DFT results

| crystal | space group | system | experiment | functional | result |
|---|---|---|---|---|---|
| hexagonal Ba$_{3}$GaN$_{3}$ | P6$_{3}$/m | - | - | r2SCAN, at 300 K with vibrations | r2SCAN volume at 300 K including vibrational effects 23.19 Å³/atom |
| trigonal LaC$_{6}$O | P$\bar{3}$m1 | - | - | r²SCAN | r2SCAN square-wire resistivity ρ (w = 8 nm, T = 300 K) 60.8 μΩ·cm |
| cubic NaCaAg$_{2}$ | Fm$\bar{3}$m | - | - | r²SCAN | incompressibility 35 GPa |
| hexagonal Li$_{3}$Zn$_{2}$Sn$_{4}$ | P6$_{3}$/mmc | - | - | r²SCAN | incompressibility 46 GPa |
| Pb3Sb4O9 | R3 | - | - | HSE | calculated smallest direct gap 3.57 eV; calculated E$_{g}$ (with SOC) 3.28 eV; crystallographic density D$_{x}$ 5.91 g/cm3; energy above the lowest-energy combination of other phases 82 meV atom⁻¹ |
| zinc-blende InAs | F$\bar{4}$3m | - | volume 27.79 Å³/atom (diffraction) | r2SCAN+rVV10 | mean atomic volume 28.1 Å³/atom |
| FeCo4Ni2CuB4 | Pm | (10-1) surface | - | r²SCAN | γ$_{surf}$ 2.47 J m⁻² |
| orthorhombic GeS | Cmc2$_{1}$ | temperature: 300, mass of: Ge, mass: 32.1 | - | Boltzmann equation in r2SCAN+D4, with Ge's mass set to 32.1 | average lattice thermal conductivity at 300 K (BTE, r2SCAN) with the atomic mass of one element changed 9.20 W m-1 K-1; largest principal value of the r2SCAN BTE lattice thermal conductivity tensor at 300 K with the mass of one element artificially altered 17.17 W m-1 K-1; lowest directional κ$_{L}$ at 300 K (r2SCAN, phonon BTE, mass of one element altered) 3.00 W m-1 K-1; ratio of κ$_{ph}$ along the most conductive direction to that along the least conductive at 300 K with one element assigned a different mass (Boltzmann transport, r²SCAN meta-GGA) 5.73; isotopically pure average lattice thermal conductivity at 300 K (r2SCAN, BTE, one element's mass changed) 9.44 W m-1 K-1; mean relative phonon linewidth at 300 K (BTE, r2SCAN, one element's mass changed) 1.08 % |
| LiYH4 | I41/a | - | - | r²SCAN | incompressibility 47 GPa |
| SnGeF6 | R-3 | - | - | r2SCAN+rVV10 | mean atomic volume 13.9 Å³/atom |
| rhombohedral Pb$_{2}$TeI$_{2}$ | R$\bar{3}$m | - | - | DD-RSH-CAM with spin-orbit coupling | calculated energy by which the lowest direct gap exceeds the band gap with the DD-RSH-CAM functional 0.00 eV |
| monoclinic ordered MgSnAs$_{0.5}$P$_{1.5}$ | C2 | - | - | Boltzmann equation in r2SCAN+rVV10 | relative coherence contribution to the lattice thermal conductivity at 300 K (BTE, r2SCAN) 0.51 %; ratio of maximum to minimum directional lattice thermal conductivity at 300 K from the Boltzmann transport equation with the r2SCAN functional 1.26; r2SCAN BTE phonon thermal conductivity κ$_{ph}$ in the direction of poorest heat conduction at 300 K 12.76 W m-1 K-1; mean relative spectral width of the phonon modes at 300 K from Boltzmann transport theory at the r²SCAN level 0.81 %; average lattice thermal conductivity at 300 K (r2SCAN+rVV10) 14.2 W m-1 K-1 |
| zinc-blende CdTe | F-43m | - | - | G₀W₀@r2SCAN (with r2SCAN's spin-orbit coupling added) | calculated spin-orbit-corrected G0W0 minimum direct gap 1.65 eV; calculated minimum direct gap minus fundamental gap from G0W0 with spin-orbit coupling 0.00 eV |
| Mn4Co8AlSi3 | Pm-3m | start: PBEsol | - | G₀W₀@PBEsol | inelastic lifetime τ of 2 eV electrons from PBEsol-based G0W0 3.9 fs; hot-electron inelastic scattering length at 2 eV by G0W0 starting from PBEsol 1.6 nm; PBEsol+G0W0 quasiparticle lifetime of holes 2 eV below the Fermi level 5.3 fs; hole λ$_{inel}$ (2 eV, G₀W₀ on PBEsol) 0.8 nm; hot-electron inelastic scattering length at 5 eV by G0W0 starting from PBEsol 1.0 nm; majority/minority spin ratio of the hot-electron mean free path at 2 eV from one-shot GW on top of PBEsol 7.0 |
| Al2Ti2SnGeSiO13 | P3 | - | - | r²SCAN | heat of formation -2.78 eV/atom |
| cinnabar-type HgTe | - | temperature: 600, bands: hse06, carriers: holes, doping: 19 | - | strained cells' stresses (r2SCAN) | longitudinal (P-wave) modulus fed into AMSET 27 GPa |